Simulation summary

## cubic gold (space group Fm-3m)
revPBE results
density of states N(E) averaged over approximately E_F ± 0.2 eV: 0.297 states/eV per atom
Fermi-surface average of v_F: 13.20 10⁵ m/s
G_VRH: 17.46 GPa
Hill-averaged Young's modulus: 50.06 GPa
c11: 138.9 GPa
c12: 118.2 GPa
experimental value: shear modulus 27.6 GPa, Young's modulus 79 GPa, C11 194 GPa (single crystal), C12 162.98 GPa (single crystal, 296.5 K)

## cubic lead(II) zirconate (space group Pm-3m)
revTPSS results
remark: doubtful: it includes the strain energy of another functional's geometry
ΔE_f: -2.5 eV/atom

## CdNi2Cl6, sheet, on the lattice of MnNi2Cl6
HSE06 results
net magnetization: 0.4 μB/atom

## cubic vanadium(III) nitride (space group Fm-3m)
PET-OMAD-S (machine-learned potential) results
G_VRH: 153.4 GPa
Hill-averaged Young's modulus: 397.1 GPa
c11: 627.3 GPa
c12: 168.5 GPa
c44: 116.6 GPa
experimental value: shear modulus 142 GPa (NaCl type), Young's modulus 380 GPa (cubic, 298 K); VN (cubic, Fm-3m): C11 530 GPa (epitaxial single-crystal film on MgO(001), 1.2 um thick, SAW velocity directional variation), C12 121 GPa (epitaxial single-crystal film on MgO(001), 1.2 um thick, SAW velocity directional variation), C44 132 GPa (epitaxial single-crystal film on MgO(001), 2.6 um thick, SAW velocity directional variation)

## tetragonal CrB (space group I41/amd), -1.5% uniaxial strain along [100], other dimensions held
CHGNet 0.3.0 (machine-learned potential) results
energy difference ΔE with respect to the unstrained lattice: 2.307 meV/atom
uniaxial stress σ (positive in tension): -5.512 GPa

## orthorhombic AgCuAs2S2 (space group Pmn21)
PBE+D3(BJ) results
remark: doubtful: it includes the strain energy of another functional's geometry
ΔE_f: -0.1 eV/atom

## orthorhombic TaNb2C3 (space group Immm)
rev-vdW-DF2 results
density of states N(E) averaged over approximately E_F ± 0.2 eV: 0.333 states/eV per atom

## trigonal K3Sb2Cl9 (space group P321)
PBEsol results
orientationally averaged effective hole mass (harmonic average): 0.786 m0